At the r²SCAN level, Pt<sub>2</sub>B (P6<sub>3</sub>/mmc, no. 194) shows an a-axis lattice constant of 2.926 angstrom, a unit-cell edge length c of 10.34 angstrom, a volumetric mass density of 17.36 g/cm³, a ⟨d<sub>NN</sub>⟩ of 2.184 angstrom, a shortest center-to-vertex distance in the Pt coordination polyhedron of 2.184 angstrom and a distance from Pt to its farthest first-shell neighbor of 2.184 angstrom.

According to r²SCAN, Sc<sub>4</sub>As<sub>3</sub>Se (Cmmm, no. 65) has an a-axis lattice constant of 7.745 angstrom, a cell parameter along the b axis of 10.93 angstrom, a unit-cell edge length c of 3.866 angstrom, a volumetric mass density of 4.906 g/cm³ and a ⟨d<sub>NN</sub>⟩ of 2.714 angstrom.

At the r²SCAN level, TaNbAsP (Pc, no. 7) shows an a-axis lattice constant of 4.801 angstrom, a cell parameter along the b axis of 4.794 angstrom, a unit-cell edge length c of 6.264 angstrom, a volumetric mass density of 9.465 g/cm³, a ⟨d<sub>NN</sub>⟩ of 2.558 angstrom and a β angle of the conventional unit cell of 112.5 degrees.

At the r²SCAN level, CdSnSiO<sub>5</sub> (C2/c, no. 15) (-1.6% uniaxial strain along [001]) shows an a-axis lattice constant of 6.730 angstrom, a cell parameter along the b axis of 8.755 angstrom, a unit-cell edge length c of 7.154 angstrom, a volumetric mass density of 5.842 g/cm³, a ⟨d<sub>NN</sub>⟩ of 1.782 angstrom and a shortest center-to-vertex distance in the Cd coordination polyhedron of 2.141 angstrom.

At the PBEsol level, YFe<sub>2</sub>Ge<sub>2</sub> (I4/mmm, no. 139) shows an a-axis lattice constant of 3.935 angstrom, a volumetric mass density of 7.422 g/cm³, a ⟨d<sub>NN</sub>⟩ of 2.462 angstrom and an average distance d<sub>avg</sub> from Ge to the 5 nearest atoms of 2.363 angstrom. Measurements on it find a = 3.968, c = 10.463 Å (ThCr2Si2-type tetragonal, X-ray powder diffraction refinement).

According to r²SCAN, orthorhombic KNbO<sub>3</sub> has an a-axis lattice constant of 3.966 angstrom, a cell parameter along the b axis of 5.715 angstrom, a unit-cell edge length c of 5.741 angstrom, a volumetric mass density of 4.594 g/cm³, a ⟨d<sub>NN</sub>⟩ of 2.071 angstrom and a shortest center-to-vertex distance in the K coordination polyhedron of 2.742 angstrom. When it is measured, a = 4.007 Å (perovskite, on the paper's own axes) and the density is 4.62 g/cm³ (distorted perovskite).

At the r²SCAN level, AgGa<sub>2</sub>AsS<sub>2</sub> (I-4m2, no. 119) (at 1 GPa) shows an a-axis lattice constant of 3.855 angstrom, a unit-cell edge length c of 17.56 angstrom, a volumetric mass density of 4.917 g/cm³, a ⟨d<sub>NN</sub>⟩ of 2.375 angstrom and a mean Ga-site bond distance (CN = 4) of 2.365 angstrom.

According to HSE06, Ba5Sb2OSe (P4/mmm) has an a-axis lattice constant of 5.169 angstrom, a unit-cell edge length c of 12.51 angstrom, a volumetric mass density of 5.091 g/cm³ and a ⟨d<sub>NN</sub>⟩ of 3.123 angstrom.

At the HSE06 level, ordered Cs<sub>0.5</sub>K<sub>0.5</sub>Br (R-3m, no. 166) shows an a-axis lattice constant of 4.937 angstrom, a unit-cell edge length c of 24.45 angstrom, a volumetric mass density of 3.203 g/cm³, a ⟨d<sub>NN</sub>⟩ of 3.449 angstrom, a shortest center-to-vertex distance in the K coordination polyhedron of 3.390 angstrom and a distance from K to its farthest first-shell neighbor of 3.390 angstrom.

According to r²SCAN, Zn7Se2Te5 (R3m) has an a-axis lattice constant of 4.239 angstrom, a unit-cell edge length c of 72.55 angstrom, a volumetric mass density of 5.532 g/cm³ and a ⟨d<sub>NN</sub>⟩ of 2.562 angstrom.

According to HSE06+D3, FeO<sub>4</sub> (I-42m, no. 121) (at 6 GPa) has an a-axis lattice constant of 3.928 angstrom, a unit-cell edge length c of 7.455 angstrom and a volumetric mass density of 3.461 g/cm³.

At the PBEsol level, SrZn<sub>2</sub>O<sub>3</sub> (Immm, no. 71) shows an a-axis lattice constant of 3.301 angstrom, a cell parameter along the b axis of 4.255 angstrom, a unit-cell edge length c of 10.41 angstrom, a volumetric mass density of 6.050 g/cm³, a ⟨d<sub>NN</sub>⟩ of 2.097 angstrom and a shortest center-to-vertex distance in the Sr coordination polyhedron of 2.633 angstrom.

At the PBEsol level, BeMn<sub>3</sub>Te<sub>4</sub> (Cm, no. 8) shows an a-axis lattice constant of 7.092 angstrom, a cell parameter along the b axis of 4.207 angstrom, a unit-cell edge length c of 14.44 angstrom, a volumetric mass density of 5.273 g/cm³, a ⟨d<sub>NN</sub>⟩ of 2.561 angstrom and a β angle of the conventional unit cell of 90.15 degrees.

At the r²SCAN level, BaPb<sub>2</sub>F<sub>6</sub> (Immm, no. 71) (at 7.5 GPa) shows an a-axis lattice constant of 4.143 angstrom, a cell parameter along the b axis of 5.844 angstrom, a unit-cell edge length c of 12.35 angstrom, a volumetric mass density of 7.394 g/cm³, a ⟨d<sub>NN</sub>⟩ of 2.500 angstrom and a shortest center-to-vertex distance in the Pb coordination polyhedron of 2.487 angstrom.

According to r²SCAN+rVV10, Nb<sub>3</sub>Se<sub>2</sub>Te<sub>4</sub> (P3m1, no. 156) (at 1 GPa) has an a-axis lattice constant of 3.583 angstrom, a unit-cell edge length c of 20.64 angstrom, a volumetric mass density of 6.852 g/cm³, a ⟨d<sub>NN</sub>⟩ of 2.728 angstrom, a shortest center-to-vertex distance in the Te coordination polyhedron of 2.780 angstrom and a distance from Te to its farthest first-shell neighbor of 2.783 angstrom.

At the r²SCAN level, ScGa<sub>2</sub>AlN<sub>4</sub> (P3m1, no. 156) (-4.5% biaxial strain in the (0001) plane) shows an a-axis lattice constant of 3.095 angstrom, a unit-cell edge length c of 10.78 angstrom, a volumetric mass density of 4.965 g/cm³, a ⟨d<sub>NN</sub>⟩ of 1.911 angstrom, a shortest center-to-vertex distance in the N coordination polyhedron of 1.869 angstrom and a distance from N to its farthest first-shell neighbor of 2.129 angstrom.

At the HSE06 level, Ag<sub>3</sub>SO<sub>4</sub>F (P-43m, no. 215) shows an a-axis lattice constant of 5.057 angstrom, a volumetric mass density of 5.632 g/cm³, a ⟨d<sub>NN</sub>⟩ of 1.942 angstrom and an average distance d<sub>avg</sub> from Ag to the 6 nearest atoms of 2.521 angstrom.

At the PBEsol level, inverse perovskite Sc<sub>3</sub>InN shows an a-axis lattice constant of 4.415 angstrom, a volumetric mass density of 5.090 g/cm³, a ⟨d<sub>NN</sub>⟩ of 2.390 angstrom and an average distance d<sub>avg</sub> from N to the 6 nearest atoms of 2.207 angstrom. Experiment gives it a = 4.45 Å (powder).

At the PBEsol level, Co3HoB2 (P6/mmm) shows an a-axis lattice constant of 4.929 angstrom, a unit-cell edge length c of 2.970 angstrom, a volumetric mass density of 9.654 g/cm³, a ⟨d<sub>NN</sub>⟩ of 2.188 angstrom, a shortest center-to-vertex distance in the B coordination polyhedron of 2.057 angstrom and a distance from B to its farthest first-shell neighbor of 2.057 angstrom. Measurements on Co3HoB2 (P6/mmm) find a = 5.026 Å (298 K).

At the r²SCAN level, V<sub>2</sub>GaC (P6<sub>3</sub>/mmc, no. 194) shows an a-axis lattice constant of 2.917 angstrom, a unit-cell edge length c of 12.79 angstrom, a volumetric mass density of 6.471 g/cm³, a ⟨d<sub>NN</sub>⟩ of 2.180 angstrom, a shortest center-to-vertex distance in the V coordination polyhedron of 2.010 angstrom and a distance from V to its farthest first-shell neighbor of 2.010 angstrom. When it is measured, a = 2.93, c = 12.84 Å (MAX phase) and the density is 6.39 g/cm³ (theoretical density from lattice parameters).

At the r²SCAN level, B20 RuGe (P2<sub>1</sub>3, no. 198) (+1% uniaxial strain along [111]) shows an a-axis lattice constant of 4.866 angstrom, a volumetric mass density of 10.02 g/cm³, a ⟨d<sub>NN</sub>⟩ of 2.453 angstrom, a shortest center-to-vertex distance in the Ru coordination polyhedron of 2.449 angstrom, a distance from Ru to its farthest first-shell neighbor of 3.000 angstrom and a ⟨ε<sub>⊥</sub>⟩ of -0.231 %. Experimentally, unstrained RuGe (cubic, P213) has a = 4.85 Å.

According to r²SCAN, Pd<sub>3</sub>AgCu<sub>2</sub> (P-3m1, no. 164) has an a-axis lattice constant of 2.751 angstrom, a unit-cell edge length c of 13.04 angstrom, a volumetric mass density of 10.76 g/cm³ and a ⟨d<sub>NN</sub>⟩ of 2.634 angstrom.

According to r²SCAN+D3(BJ), ZrPt<sub>2</sub>Se<sub>6</sub> (P-3m1, no. 164) has an a-axis lattice constant of 3.737 angstrom, a unit-cell edge length c of 16.75 angstrom, a volumetric mass density of 7.831 g/cm³ and a ⟨d<sub>NN</sub>⟩ of 2.569 angstrom.

According to HSE06+D3, S (Cmcm) (at 4 GPa) has an a-axis lattice constant of 9.011 angstrom, a cell parameter along the b axis of 4.863 angstrom, a unit-cell edge length c of 3.736 angstrom, a volumetric mass density of 2.601 g/cm³, a ⟨d<sub>NN</sub>⟩ of 1.854 angstrom and a shortest center-to-vertex distance in the S coordination polyhedron of 1.854 angstrom. When S (S8 molecular solid, Fddd) at ambient pressure is measured, the density is 2.07 g/cm³ (298 K).